Computed values

Crystal & Symmetry & Case & experimental value & Functional & Remark & Theoretical lowest direct bandgap [eV] \\
\hline
matlockite (PbFCl) & - & (100)-oriented surface, 4.1 Å film & bulk PbFCl (P4/nmm): band gap 5.2 eV (single crystal, reflection spectroscopy) & HSE06@PBE & - & 4.951 \\
(11-20)-oriented rhombohedral BaSrCuO2Br surface & R3m & 4.1 Å film & - & LDA & - & 1.560 \\
4H-zinc sulphide & - & - & band gap 3.85 eV (4H) & PBE & - & 2.052 \\
orthorhombic Ta2O5 (tantala) & Cmmm & (100)-oriented surface, 9.7 Å film & bulk Ta2O5 (Amm2): band gap 4.0 eV (powder, diffuse reflectance) & PW91 & - & 2.117 \\
orthorhombic germanium monosulfide & - & - & smallest direct gap 1.59 eV (single crystal, 295 K, photoreflectance) & HSE06@PBE & - & 1.807 \\
strontiofluorite (strontium fluoride) & - & (111)-oriented surface, 16.9 Å film & - & HSE06@PBE & - & 8.435 \\
(11-20)-oriented rhombohedral CsKBr2 surface & R-3m & 5.0 Å film & - & PBE & - & 4.080 \\
(010)-oriented monoclinic ZrSiN2O surface & Cc & 5.7 Å film & - & HSE06 & - & 3.708 \\
(100)-oriented monoclinic Ge4Si surface & C2/m & 11.5 Å film, hydrogen-capped & Si0.2Ge0.8 (hexagonal (lonsdaleite, 2H) random alloy, P63/mmc): band gap 0.57 eV (nanostructure, 4 K, photoluminescence) & HSE06@PBE & - & 1.768 \\
CsMgCl3 & - & (11-20) film, about 7 Å thick (on the ordered crystal's own axes), with H for the outermost Cl & - & PBE0@PBE & - & 5.895 \\
(010)-oriented orthorhombic KLiAu2S2 surface & Amm2 & 11.7 Å film & - & HSE06@PBE & doubtful: the cells may differ in a second way, such as a distortion that only some of them made, so their differences needn't come from the stated change & 2.712 \\
Rb5H4Cl & I4/mmm & (001) surface, 9.3 Å film & - & r2SCAN & - & 3.126 \\
(11-20)-oriented trigonal In2PSb surface & P3m1 & 4.4 Å film & - & r2SCAN+rVV10 & - & 1.802 \\
(101)-oriented t-zirconium dioxide surface & - & 11.8 Å film & ZrO2 (tetragonal, P42/nmc): smallest direct gap 5.87 eV (film, nanostructure, 5 nm layers in Al2O3 nanolaminate, Al2O3 absorption subtracted, optical transmission and reflection) & r2SCAN & - & 4.301 \\
(100)-oriented monoclinic SnSi2 surface & C2/m & 12.3 Å film, hydrogen-capped & - & SCAN & - & 0.828 \\
(11-20)-oriented rhombohedral Sc2CSe surface & R3m & 9.5 Å film & - & PBE0 & - & 2.197 \\
(001)-oriented monoclinic GaAlO3 surface & - & 22.2 Å film & GaAlO3 (alloy, R-3c): band gap 6.45 eV (film, XPS energy-loss onset) & PBEsol & - & 1.944 \\
PbSnTe2 & P4/mmm & - & - & HSE06 & - & 0.311 \\
rhombohedral Sb2STe2 & R3m & two-dimensional structure, 1 layer & - & r2SCAN+D3(BJ) & - & 0.983 \\
LiF & Fm-3m & (110) surface, 15.6 Å film & bulk LiF (NaCl structure, Fm-3m): band gap 13.6 eV & r2SCAN & - & 6.958 \\
orthorhombic LaScO3 & Pnma & (100) surface, 8.6 Å film & bulk LaScO3 (Pnma): band gap 6.0 eV (onset of optical conductivity) & B3LYP & - & 5.210 \\
rocksalt lithium hydride & - & - & - & r2SCAN & - & 3.630 \\
monoclinic Hf2TiS6 & C2/m & two-dimensional structure, 2 layers & - & GLLB-SC & - & 1.402 \\
BaLa2HfO6 & - & slab cut parallel to the (001) plane, about 9 Å thick (on the ordered crystal's own axes), with Y for the outermost La & - & r2SCAN+rVV10 & - & 3.854 \\
anatase HfO2 & I41/amd & (001) surface, 7.9 Å film & bulk HfO2 (monoclinic, P21/c): smallest direct gap 5.61 eV (powder, 300 K, diffuse reflectance) & HSE06 & - & 5.352 \\
orthorhombic SrBr2 (strontium bromide) & Pnma & (100)-oriented surface, 5.8 Å film & - & PBEsol & - & 4.445 \\
(001)-oriented monoclinic TiGe2O6 surface & C2 & 17.3 Å film & - & r2SCAN+rVV10 & - & 4.302 \\
tetragonal MgZn2S2Se & I-4m2 & - & - & HSE06@PBE & - & 2.944 \\
(100)-oriented matlockite-type BaFCl surface & P4/nmm & 8.9 Å film & - & HSE06@PBE & - & 6.377 \\
hexagonal germania & - & - & band gap 6.6 eV (hexagonal, quartz type) & HSE06@PBE & - & 5.329 \\
Li2ClF & P4/mmm & (110) surface, 9.5 Å film & - & HSE06@PBE & doubtful: the cells may differ in a second way, such as a distortion that only some of them made, so their differences needn't come from the stated change & 7.691 \\
(010)-oriented monoclinic BeHgZnTe3 surface & Cm & 8.5 Å film & - & HSE06@PBE & - & 2.337 \\